| Formula | Space group | Theory | Remark | Result | experiment |
|---|---|---|---|---|---|
| sodium palladium hydride Na2PdH6 | Fm-3m | HSE06 | - | computed direct band gap 4.69 eV | - |
| LiSbS2 | Fd-3m | HSE06 | - | computed direct band gap 2.15 eV | - |
| LaGaTeO6 | P312 | HSE06 | - | computed direct band gap 5.42 eV; calculated density 5.99 g cm⁻³; energy above the lowest-energy combination of other phases -42 meV atom⁻¹ | - |
| AgGe2P3 | Imm2 | HSE06+D3 | - | computed direct band gap 0.41 eV; calculated density 4.77 g cm⁻³; energy above the lowest-energy combination of other phases 58 meV atom⁻¹ | - |
| trirutile LiTaWO6 | - | HSE06 | - | computed direct band gap 4.55 eV; computed band gap including spin-orbit coupling 4.30 eV | - |
| 2H-MoSe2 | - | r²SCAN+rVV10 | - | computed direct band gap 1.49 eV | smallest direct gap = 1.55 eV (single crystal, 300 K, A exciton transition energy, exciton binding not added, piezoreflectance) |
| TlICl | I4/mmm | HSE06 | - | computed direct band gap 2.59 eV | - |
| Cd2PI | Pna21 | HSE06 | - | computed direct band gap 2.05 eV | - |
| thallium indium iodide TlInI2 | Amm2 | HSE06+D3 | - | computed direct band gap 1.86 eV; calculated density 6.61 g cm⁻³; energy above the lowest-energy combination of other phases 2 meV atom⁻¹ | - |
| IrSI | F-43m | r2SCAN | - | computed direct band gap 1.35 eV | - |
| BaIBr | Pnma | HSE06 | - | computed direct band gap 4.44 eV | band gap = 5.58 eV (measured exciton peak) |
| calcium magnesium phosphide CaMg2P2 | P-3m1 | HSE06 | - | computed direct band gap 3.19 eV; calculated density 2.32 g cm⁻³; energy above the lowest-energy combination of other phases -108 meV atom⁻¹ | - |
| HgNbO3 | I4122 | HSE06 | - | computed direct band gap 3.95 eV | - |
| lanthanum iron rhodium oxide La2FeRhO6 | R-3 | r²SCAN+U | - | computed direct band gap 1.64 eV | - |
| hexagonal InGaO3 | P63/mmc | HSE06 | - | computed direct band gap 3.54 eV; calculated density 6.73 g cm⁻³ | InGaO3 (β-Ga2O3 type, C2/m): band gap = 3.3 eV (approximate) |
| BSeCl | Amm2 | HSE06 | - | computed direct band gap 2.74 eV | - |
| Li2CeI2Cl4 | C2/m | HSE06 | - | computed direct band gap 2.04 eV | - |
| potassium nickel carbide K2NiC2 | P-3m1 | HSE06 | - | computed direct band gap 1.12 eV | - |
| CdAsP | I212121 | HSE06 | - | computed direct band gap 1.76 eV; calculated density 5.05 g cm⁻³; energy above the lowest-energy combination of other phases 38 meV atom⁻¹ | - |
| Hg2IBr3 | C2 | HSE06 | - | computed direct band gap 2.37 eV | - |
| palladium gold oxide PdAu2O4 | Cmmm | PBEsol | - | computed direct band gap 0.36 eV | - |
| NaMgBN2 | P4/nmm | HSE06 | - | computed direct band gap 2.79 eV | - |
| YCuOS | Cmme | HSE06 | - | computed direct band gap 2.26 eV | - |
| silver iridium niobium sulfide Ag3IrNb2S6 | R-3m | HSE06 | - | computed direct band gap 1.37 eV | - |
| Rb2AgSbI6 | R-3 | HSE06 | - | computed direct band gap 2.29 eV | - |
| MoP2Se2 | P3m1 | HSE06 | - | computed direct band gap 1.94 eV | - |
| CsGaOBr2 | Pnma | HSE06 | - | computed direct band gap 5.02 eV | - |
| CuCdSbSe4 | I-4 | HSE06 | - | computed direct band gap 0.96 eV | - |
| KHoS2 | R-3m | HSE06 | 4f levels left out | computed direct band gap 3.94 eV | - |
| Rb3PbF7 | Cm | HSE06 | - | computed direct band gap 5.15 eV; computed band gap including spin-orbit coupling 5.04 eV | - |
| RaPtO2 | Cmcm | HSE06 | - | computed direct band gap 3.29 eV | - |
| VO2F | Pc | HSE06 | - | computed direct band gap 3.18 eV | - |